With r²SCAN+SOC, we obtain for a (10$\bar{1}$0) slab of Hf$_2$Se (P6$_3$/mmc, hexagonal) (t$_{film}$ = 11.8 Å) a work function Φ of 4.03 eV.
Calculations on a neutral strontium interstitial (Sr$_{i}$) in SnSr$_4$O$_6$ (R$\bar{3}$c, rhombohedral) (44-atom supercell, elemental reference states) with PBEsol yield an E$_{form}$ of 3.69 eV.
Calculations on titanium-site lead (Pb$_{Ti}$) (next to 3 C) in Ga$_2$Ti$_4$CN (P$\bar{3}$m1, trigonal) (on 1 of 16 sublattice sites) with r²SCAN+SOC (remark: doubtful: it includes the strain energy of another functional's geometry) yield a substitution energy E$_{sub}$ of 5.59 eV.
With r²SCAN+SOC, we obtain for a neutral niobium vacancy (V$_{Nb}$) (next to 8 Nb) in Nb$_8$Ta (I4/mmm, tetragonal) (27-atom simulation cell) a mean density of states in a window of roughly ±0.4 eV centred on E$_F$ of 1.290 states/eV per atom.
With MACE-MPA-0 (machine-learned potential), we obtain for SrAs$_2$S$_4$ (P1, triclinic) a Voigt–Reuss–Hill shear modulus of 8.46 GPa, a Young's modulus (Voigt–Reuss–Hill average) of 22.01 GPa, an isotropic Poisson ratio (VRH) of 0.300, a longitudinal acoustic velocity (polycrystalline average) of 3.058 km/s, a transverse acoustic velocity v$_T$ in polycrystalline form of 1.634 km/s and a Θ$_D$ (elastic) of 180.3 K.
With HSE06, we obtain for a (110) slab of Cu$_4$PdY$_5$ (P4/mmm, tetragonal) (t$_{film}$ = 9.7 Å) a work function Φ of 3.20 eV.
Calculations on magnesium-site niobium (Nb$_{Mg}$) in wurtzite-derived Mg$_2$PN$_3$ (on 1 of 12 sublattice sites) with HISS (remark: doubtful) yield a computed widest DOS gap near the Fermi level E$_F$ of 2.142 eV. Experiment gives undoped Mg2PN3 (Cmc21) a band gap of 5.0 eV (powder, diffuse reflectance).
With WC, we obtain for a (11$\bar{2}$0) slab of Zr$_2$N$_2$S (P$\bar{3}$m1, trigonal) (t$_{film}$ = 3.6 Å) a conduction band minimum below the vacuum level of 3.86 eV.
With r²SCAN+SOC, we obtain for zinc-site aluminum (Al$_{Zn}$) in ZnSr$_4$ (Pm$\bar{3}$m, cubic) (on 1 of 8 sublattice sites) a substitution energy E$_{sub}$ of 0.39 eV.
With r2SCAN, we obtain for a neutral tellurium vacancy (V$_{Te}$) in In$_3$Y$_{10}$Te$_3$ (P$\bar{6}$2m, hexagonal) (32-atom simulation cell) a mean density of states in a window of roughly ±0.4 eV centred on E$_F$ of 0.781 states/eV per atom.
With r2SCAN, we obtain for Pd$_2$GdCd (Fm$\bar{3}$m, cubic) a mean density of states in a window of roughly ±0.4 eV centred on E$_F$ of 0.513 states/eV per atom, a near-E$_F$ spin polarization of 3.96 % and a highest spin magnetic moment among all atomic sites of 6.835 μB.
Calculations on fluorine-site chlorine (Cl$_{F}$) in MnSrF$_6$ (R$\bar{3}$m, rhombohedral) (on 1 of 24 sublattice sites) with SOGGA (remark: doubtful: it includes the strain energy of another functional's geometry) yield a substitution energy E$_{sub}$ of 2.58 eV.
Calculations on a (100) slab of Pd$_2$PuSi$_2$ (I4/mmm, tetragonal) (t$_{film}$ = 4.0 Å) with PBEsol (remark: not the ground state) yield a γ$_{surf}$ of 1.68 J/m^2.
Calculations on Si$_4$C (Imm2, orthorhombic) with HSE12s yield a mean density of states in a window of roughly ±0.4 eV centred on E$_F$ of 0.036 states/eV per atom.
With r²SCAN+SOC, we obtain for indium-site magnesium (Mg$_{In}$) (site 1 of 2) in In$_3$Ca$_2$ (Fdd2, orthorhombic) (on 1 of 18 sublattice sites) (remark: doubtful: it includes the strain energy of another functional's geometry) a substitution energy E$_{sub}$ of 0.70 eV.
Calculations on Co$_2$Sr$_6$C$_6$P$_5$N (Pm, monoclinic) with SevenNet-l3i5 (machine-learned potential) yield a cell volume per atom of 23.1 A^3/atom.